[r2SCAN] CrTe₂ [Pnnm, no. 58]: atomic volume = 26 Å3/atom
[HSEsol] Na₂CuAs [Cmcm, no. 63]: E_f = -0.4 eV/atom
[r2SCAN] PaAu₂ [P6/mmm, no. 191]: maximum local moment m_max = 0.89 Bohr magnetons, magnetization = 0.00 T, absolute DOS spin polarization at EF = 0.0 %, magnetic energy difference ΔE = E_other − EFM (lowest-energy other order) = -10 meV per magnetic atom
[r2SCAN] La₂Ni₃Cu₁₄ [R3̄m, no. 166]: E_f = -0.1 eV/atom
[r2SCAN] RhPS [P213]: density = 6.06 g cm⁻³, cohesive energy = 4.78 eV/atom; vs experimental value: RhPS (pyrite type): density 6.14 g/cm³ (298 K, X-ray density)
[HSE06] LaCrO₄ [P2₁/c, no. 14]: theoretical VBM–CBM gap = 2.3 eV
[HSE06] RbKSn₂ [C2/c, no. 15]: theoretical VBM–CBM gap = 1.2 eV
[r2SCAN] Ba5In5Pb [P-6m2]: magnetic moment = 0.0 μB per atom
[PBE] α-TiPt: density = 12.86 g cm⁻³, energy relative to competing phases = -66 meV/atom, cohesive energy = 6.34 eV/atom, electronic DOS g(EF) = 1.00 per eV per atom
[PBE] CoWOF6 [Cmc21]: E_f = -2.3 eV/atom
[r2SCAN] Nd2Os3Si3 [P4/nmm], no spin: E_f = -0.7 eV/atom
[r2SCAN] Li₅CrMn₃P₄ [Cm, no. 8]: magnetic moment = 0.0 μB per atom
[r2SCAN] Rb₃PbBi₃ [Cm, no. 8]: magnetic moment = 0.0 μB per atom
[r²SCAN+rVV10] Li2LaAs2 [P4/nmm]: atomic volume = 19 Å3/atom
[r2SCAN] Lu₂O₂S [P3̄m1, no. 164]: atomic volume = 16 Å3/atom
[r²SCAN+rVV10] CsAuSe₃ [C2/c, no. 15]: atomic volume = 31 Å3/atom; vs experimental value: volume 31.67 Å³/atom (diffraction)
[HSE06] YZnPO [R3̄m, no. 166]: theoretical VBM–CBM gap = 2.1 eV
[r²SCAN+U] KCrSn₂O₆ [P2/m, no. 10]: density = 4.67 g cm⁻³, energy relative to competing phases = 39 meV/atom
[r²SCANh] MgZnSeS [I2₁2₁2₁, no. 24]: theoretical direct band gap = 3.43 eV, density = 3.67 g cm⁻³, energy relative to competing phases = 47 meV/atom
[r2SCAN] NaY2C [P63/mmc]: density = 3.32 g cm⁻³, energy relative to competing phases = 73 meV/atom, cohesive energy = 4.47 eV/atom, electronic DOS g(EF) = 0.52 per eV per atom
[HSEsol] NaAlSe₂ [I4/mcm, no. 140]: theoretical direct band gap = 3.58 eV, density = 3.87 g cm⁻³
[G0W0 with spin-orbit coupling] Na2PdTe [P-3m1]: theoretical VBM–CBM gap = 0.8 eV
[r²SCAN+rVV10] Rb₂AgInI₆ [P2₁/c, no. 14]: atomic volume = 39 Å3/atom
[r²SCAN+U] MnTa2O6 [Pbcn]: maximum local moment m_max = 4.23 Bohr magnetons, magnetization = 0.00 T, magnetic energy difference ΔE = E_other − EFM (lowest-energy other order) = -2 meV per magnetic atom
[r2SCAN] Na₂TcO₂ [C2/m, no. 12]: theoretical direct band gap = 1.00 eV
[PBE] URhGa₅ [P4/mmm, no. 123]: density = 9.03 g cm⁻³, energy relative to competing phases = -22 meV/atom, cohesive energy = 4.03 eV/atom, electronic DOS g(EF) = 0.51 per eV per atom
[r²SCAN linear response, Monte Carlo] Mn₂SnS₄ [Cmmm, no. 65], transition: Néel: linear-response Néel temperature TN = 182 K; vs experimental value: Néel temperature 152 K (by magnetic measurements)
[r2SCAN] Ti₂MnRh [Fm3̄m, no. 225]: magnetic moment = 0.0 μB per atom
[G0W0@HSE06] FeCrF₆ [R3̄, no. 148], start: HSE06: bandgap from single-shot GW on top of HSE06 = 6.00 eV, minimum spin-conserving direct band gap (HSE06+G0W0) = 6.00 eV, spin splitting of the conduction band edge (HSE06+G0W0) = 2.41 eV, energy separation between spin-up and spin-down valence band maxima from one-shot GW on HSE06 = 1.67 eV
[r²SCAN+rVV10] CsMgI₃ [P6₃/mmc, no. 194]: E_f = -1.5 eV/atom
[optB86b-vdW] ZnRe₂O₈ [P3̄m1, no. 164]: density = 5.35 g cm⁻³, energy relative to competing phases = -77 meV/atom; vs experimental value: ZnRe2O8 (phase not stated): density 5.46 g/cm³
[HSE06+D3] CrS [I4/m]: maximum local moment m_max = 3.29 Bohr magnetons, magnetization = 0.00 T; vs experimental value: CrS (C2/c): ordered moment 3.4 μB (for Cr, 77 K)